Calculated properties

r2SCAN run on K9Eu3Si12O32F2 (P-1) finished: electron occupation of the 3p subshell per potassium atom = 6.0, DOS-weighted average of E − E_VBM over occupied K 3p states = -11.91 eV, electron occupation of the 5d subshell per europium atom = 1.2, DOS-weighted average of E − E_VBM over occupied Eu 5d states = -2.99 eV, electron occupation of the 4f subshell per europium atom = 6.2, DOS-weighted average of E − E_VBM over occupied Eu 4f states = -0.69 eV
HSE06 run on SrGeO3 (P212121) finished: calculated energy band gap = 5.42 eV; vs observed: SrGeO3 (cubic perovskite, Pm-3m): band gap = 2.7 eV
r2SCAN run on ThCdRb2O4 (P2/m) finished: density of states effective mass for electrons = 0.38 m_0, N_C (300 K) = 5.8e+18 cm^-3, energy distance from the lowest conduction band to the next = 1.26 eV, hole eff. mass = 2.7 m_0, hole DOS effective mass = 6.1 m_0, effective DOS N_v (T = 300 K) = 3.7e+20 cm^-3
r2SCAN+rVV10 run on ordered LaSb0.2P0.8 (C2/m) finished: elastic stiffness C44 = 39.0 GPa, elastic stiffness C55 = 49.3 GPa, elastic stiffness C66 = 63.0 GPa, elastic stiffness C15 = -7.8 GPa, elastic stiffness C25 = -14.7 GPa, elastic stiffness C35 = 20.9 GPa
r2SCAN run on Ga2Pt2Ba (P4/nmm) (remark: elastically unstable) finished: density ρ = 10.5 g cm⁻³
r2SCAN run on HfPt2Cu (Pmmn) finished: E_form = -0.92 eV atom⁻¹
r2SCAN run on Mn4Cu2Ga2N (P4/mmm) finished: ħω_p = 2.23 eV, RMS Fermi velocity = 2.68 ×10⁵ m/s, electrical resistivity times electron MFP = 28.7 ×10⁻¹⁶ Ω m²
r2SCAN run on SnGa2In2 (P4/mbm), tin-119 Mössbauer spectra finished: δ(Sn) relative to CaSnO3 or SnO2 = 2.75 mm/s, Sn quadrupole splitting = -0.28 mm/s, EFG tensor eigenvalue V_zz for Sn = 3.39 ×10²¹ V/m², EFG asymmetry parameter η at the Sn site = 0.00